Calculated properties

compound	space group	case	theory	result	experimental value
Hf1 In5 Rh1	P4/mmm, No. 123	-	LDA	ΔH$_{f}$ -0.28 eV atom⁻¹	-
Gd1 H3	P6$_{3}$/mmc, No. 194	+2% biaxial strain parallel to (0001), zero out-of-plane strain	PBEsol+SOC	net magnetization 1.74 μB per atom	-
Fe8P2Sb5As	Cm	-	HISS	calculated VBM–CBM gap 0.00 eV	-
C1 N5 O2 Rb1	Cc, No. 9	-	HSE03	calculated direct band gap 4.120 eV	-
Cd2 Pb3 S8 Sn3	Pmm2, No. 25	under uniaxial strain of +1% in the [100] direction	optB88-vdW	calculated VBM–CBM gap 0.00 eV	-
Cs2 O6 Rb1 Rh1	Fm$\bar{3}$m, No. 225	-	r2SCAN	ρ 4.770 g/cm³; lattice parameter a 9.150 Å	-
In2 N5 Sc2 Y1	R3m, No. 160	under uniaxial strain of +1.5% in the [0001] direction	r2SCAN	mean atomic volume 12.7 Å³ per atom	-
Co1 Ni3 Sn2	P$\bar{3}$m1, No. 164	under biaxial strain of -2.4% in the (0001) plane	r2SCAN+rVV10	electronic density of states near the Fermi level (within about 0.2 eV) 0.629 states/eV per atom	-
In5 Pd1	P4/mmm, No. 123	-	r2SCAN+rVV10	electronic density of states near the Fermi level (within about 0.2 eV) 0.352 states/eV per atom	-
TaNb2N3	Immm	at 6 GPa	LAK	electronic density of states near the Fermi level (within about 0.2 eV) 0.430 states/eV per atom	-
Ag1 F6 Na2 Tl1	R3, No. 146	-3% biaxial strain parallel to (11$\bar{2}$0), zero out-of-plane strain	r2SCAN	calculated direct band gap 1.121 eV	-
Bi1 Br6 K1 Mg1	P312, No. 149	at 3 GPa	SevenNet-0 (machine-learned potential)	mean atomic volume 31.6 Å³ per atom	-
O6 Pb1 Sn2 Sr1	I$\bar{4}$2m, No. 121	under biaxial strain of +3% in the (100) plane	r2SCANh	calculated direct band gap 3.140 eV; optical transition energy (median) 8.344 eV	-
α-GeS	-	-	rev-vdW-DF2	hole effective mass (harmonic mean over directions) 0.447 m0; optical transition energy (median) 3.651 eV	hole mass = 1.59 m_e (orthorhombic layered, along b, 77 K, ARPES)
Ir3Fe3Cu2	Cmmm	-2.4% biaxial strain in the (001) plane	PBEsol	net magnetization 1.10 μB per atom	-
Mo1 Se4 Ti1	Cm, No. 8	-	rVV10	ΔH$_{f}$ -0.72 eV atom⁻¹	-